{"formula": "ordered CdS0.8Se0.2", "sg": "I4/mmm", "xc": "DFT-LDA", "crystal density [g/cm3]": 6.470, "mean nearest-neighbour (NN) spacing [Å]": 2.663, "unit-cell parameter a [Å]": 3.823, "lattice parameter c [Å]": 27.02, "mean distance between the cadmium site and the 6 closest atoms [Å]": 2.703}
{"formula": "Al3PAs2", "sg": "I-4m2", "case": "-1.5% [100] uniaxial strain", "xc": "PET-OMat-S (machine-learned potential)", "energy relative to the unstrained structure [meV atom⁻¹]": 1.768, "stress along the uniaxial loading direction (positive for tension) [GPa]": -1.694}
{"formula": "NbSn2S5Se", "sg": "P3m1", "xc": "optB88-vdW", "electronic density of states near the Fermi level (within about 0.2 eV) [states/eV per atom]": 0.288}
{"formula": "Ti3SiGe4", "sg": "P3m1", "case": "keeping the Sn3SiGe4 lattice", "xc": "GGA-PBE", "remark": "doubtful", "largest local spin magnetic moment μ_spin [μ_B]": 1.247}
{"formula": "ordered Si1.5Sn0.5C", "sg": "P3m1", "case": "at 4 GPa", "xc": "rev-vdW-DF2", "cell volume per atom [Å³/atom]": 14.1}
{"formula": "MgCd2ZnO4", "sg": "P3m1", "xc": "SevenNet-l3i5 (machine-learned potential)", "remark": "without LO-TO splitting", "highest phonon wavenumber at q = 0 (without LO–TO splitting) [cm^-1]": 563}
{"formula": "ordered Si0.75Sn0.25", "sg": "P-4m2", "case": "(001) in-plane biaxial strain of -0.8%", "xc": "GGA-PBE", "minimum optical phonon frequency ω_min at the Γ point (imaginary modes negative) [cm^-1]": 96.30}
{"formula": "Al3InN4", "sg": "I4/mmm", "xc": "GGA-PBEsol", "cell volume per atom [Å³/atom]": 9.5}
{"formula": "Ge3Sn", "sg": "P-3m1", "xc": "PBE0", "remark": "doubtful: the step to a band edge, which was taken from another method's bands, may not hold here", "theoretical bandgap [eV]": 0.49}
{"formula": "palladium ditelluride (PdTe2)", "sg": "Pa-3", "xc": "GGA-PBEsol", "cell volume per atom [Å³/atom]": 23.9, "expt.": "PdTe2 (P-3m1): volume = 23.90 Å³/atom (113 K, diffraction)"}
{"formula": "CrTaC2", "sg": "P4/mmm", "case": "at 5 GPa", "xc": "GGA-PBEsol", "electronic density of states near the Fermi level (within about 0.2 eV) [states/eV per atom]": 0.636, "average electron speed at the Fermi level [10⁵ m/s]": 3.115, "spin polarization P close to the Fermi level [%]": 45.73, "largest local spin magnetic moment μ_spin [μ_B]": 1.846}
{"formula": "germanium monoselenide (GeSe)", "case": "two-dimensional (2D) nanosheet, +1% in-plane biaxial strain", "xc": "HSE06@PBE", "VBM depth below vacuum [eV]": 4.57}
{"formula": "ordered Ga0.5Al0.5Sb", "sg": "P3m1", "case": "(11-20) in-plane biaxial strain of -4.5%", "xc": "GGA-PBE", "strain along the (11-20) plane normal [%]": 3.575}
{"formula": "ordered Mg0.75Zn0.25O", "sg": "Pm-3m", "case": "-0.5% [110] uniaxial strain", "xc": "HSE06@PBE", "theoretical direct band gap [eV]": 4.879}
{"formula": "TiPbSr2O6", "sg": "Amm2", "xc": "GGA-PBEsol", "remark": "doubtful", "average electron effective mass [mₑ]": 0.75}
{"formula": "iron monotelluride (FeTe)", "sg": "F-43m", "xc": "LAK", "remark": "not the ground state", "electronic density of states near the Fermi level (within about 0.4 eV) [states/eV per atom]": 1.173, "spin polarization P close to the Fermi level [%]": -76.14, "largest local spin magnetic moment μ_spin [μ_B]": 3.357, "expt.": "FeTe (P4/nmm): ordered moment = 2 μB (for Fe, approximate, slightly off-stoichiometric)"}